Calculations on cubic Ca2MgZn [Fm-3m] with r²SCAN yield a formation energy of -0.11 eV per atom.
When DyMg3 (Fm-3m) is measured, the volume is 24.27 Å³/atom (diffraction). Calculations on cubic DyMg3 [Fm-3m] with r²SCAN yield a volume of 24.2 Å³ per atom.
With r²SCAN, we obtain for SmPd2Bi [Fm-3m] a formation energy of -0.77 eV per atom.
Calculations on GaSbO4 [P21/c] with r²SCAN yield a shear modulus of 108 GPa and a Young's modulus of 276 GPa.
With r²SCAN, we obtain for orthorhombic TlPbTa3O7(TeO3)F2 [P2_12_12_1] (temperature: 300) a lattice thermal conductivity along c at 300 K by the Boltzmann equation in r2SCAN of 0.70 W/(m K).
Calculations on tetragonal TiTaOs4AlSi [P4/mmm] with HSE06 yield a theoretical band gap of 0.12 eV.
Measurements on MnCoSn (Ni2In type, P63/mmc) find a density of 9.17 g/cm³ (295 K, X-ray density, X-ray powder diffraction). With r²SCAN, we obtain for orthorhombic MnCoSn [Pmmn] (non-spin-polarized) a density of 9.13 g/cm³, a cohesive energy of 3.18 eV/atom and a states at Fermi level of 1.118 per eV per atom.
With r2SCAN, for the best-conducting or the mean polarisation, we obtain for NaSrCa2Nb4O12 [Pm] an energy of the lowest plasmon for the best-conducting or the mean polarisation of 1.97 eV.
With r2SCAN+rVV10, we obtain for the (110) face of monoclinic AuSbTe [C2/c] a surface energy of 0.40 J/m².
With r2SCAN+rVV10, we obtain for the (10-10) face of rhombohedral (NO)(PF6) [R3] (remark: perhaps lowered by a distortion) a surface energy of 0.18 J/m².
Calculations on the (11-20) surface of MnCo4 [R-3m] with r²SCAN yield a work function of 4.71 eV.
With r2SCAN+rVV10, we obtain for trigonal W2SiS6 [P-3m1] a density of 5.99 g/cm³, an energy above competing phases of 41 meV/atom and a cohesive energy of 5.27 eV/atom.
Calculations on rhombohedral Ga2As2HBr [R3m] with r2SCAN+rVV10 yield a theoretical band gap of 1.38 eV.
With r2SCAN+rVV10, we obtain for orthorhombic Li5MgVNiAs4 [I222] a theoretical least direct gap of 0.38 eV.
With r²SCAN, we obtain for Y3Zn2Al2Ge4As [R3m] a volume of 21.1 Å³ per atom.
Calculations on Sc6TeO12 [R-3] with HSE06 (remark: with a line 93% as strong at 427 cm⁻¹) yield a frequency of the strongest infrared line in HSE06 of 374 cm⁻¹.
Calculations on the (001) face of tetragonal LiGa3As2Se2 [P-4m2] with r2SCAN+rVV10 yield a surface energy of 0.55 J/m².
Calculations on the (112) face of tetragonal MgSnP2 [P-4m2] with r²SCAN yield an ionization energy of 5.54 eV.
Calculations on the (10-1) face of monoclinic AlPO4 [P2_1] with r2SCAN+rVV10 yield a surface energy of 1.15 J/m².
With HSE06, we obtain for CuAgP4 [Pc] a theoretical least direct gap of 1.59 eV.
With r2SCAN's bands fitted to HSE06's (with spin-orbit coupling), we obtain for cubic Au3TaTe4 [P-43m] (temperature: 900, bands: hse06, carriers: electrons, doping: 19) a band gap of the bands used, in HSE06 with spin-orbit coupling of 1.65 eV.
As measured, SiO2 (amorphous, fused quartz fiber) has a density of 2.2 g/cm³. As measured, SiO2 (α-quartz, P3121) has a cohesive energy of 6.3861 eV per atom (0 K). Calculations on monoclinic SiO2 [Pm] with r²SCAN yield a density of 2.20 g/cm³, an energy above competing phases of 8 meV/atom and a cohesive energy of 6.46 eV/atom.
Calculations on trigonal MnNi2Al3 [P-3m1] with r²SCAN yield a volume of 12.6 Å³ per atom.
With HSE06, we obtain for cubic SrF2 [Fm-3m] a theoretical least direct gap of 9.19 eV.
Calculations on tetragonal Al4Si3O12 [I-42d] (temperature: 300) with Boltzmann equation in the hybrid HSE06 yield a mean lattice thermal conductivity at 300 K by the Boltzmann equation in HSE06 of 20.66 W/(m K), a lattice thermal conductivity in its worst direction at 300 K by the Boltzmann equation in HSE06 of 15.68 W/(m K), a ratio of the best direction's lattice thermal conductivity to the worst's at 300 K by the Boltzmann equation in HSE06 of 1.48, a mean width of the phonons, as a share of their frequency, at 300 K by the Boltzmann equation in HSE06 of 0.67 % and a share of the lattice thermal conductivity that is tunnelling between modes at 300 K by the Boltzmann equation in HSE06 of 4.85 %.
With r²SCAN, we obtain for the (021) face of triclinic Ti4O5N2 [P-1] a surface energy of 1.14 J/m².
With r²SCAN, we obtain for the (110) face of orthorhombic CdZnP4 [C222_1] a surface energy of 0.53 J/m².
Calculations on triclinic K5CuO4 [P-1] with r2SCAN+U yield a volume of 20.0 Å³ per atom.
Calculations on hexagonal Li2Ir [P6/mmm] (spin-orbit: if heavy) with Ziman's formula (on r2SCAN's electron-phonon coupling, with PBEsol's spin-orbit correction) yield a rise of the phonon-limited resistivity with temperature at 300 K in r2SCAN, with any correction for spin-orbit coupling of 0.371 % per K.
Calculations on BaTi2Ge2Te3 [Cmcm] with r²SCAN yield a shear modulus of 22 GPa and a Young's modulus of 56 GPa.
Calculations on tetragonal ZnCo2O4 [P4_122] with Boltzmann equation in r2SCAN (remark: without scattering by spins) yield a ratio of the best direction's lattice thermal conductivity to the worst's at 300 K by the Boltzmann equation in r2SCAN of 1.09, a lattice thermal conductivity in its worst direction at 300 K by the Boltzmann equation in r2SCAN of 15.02 W/(m K) and a mean lattice thermal conductivity at 300 K by the Boltzmann equation in r2SCAN of 15.45 W/(m K).
In experiments on Cs2Mo2O7 (P21/c), the volume is 19.39 Å³/atom (293 K, diffraction). Calculations on Cs2Mo2O7 [Cc] with r2SCAN+U yield a volume of 20.4 Å³ per atom.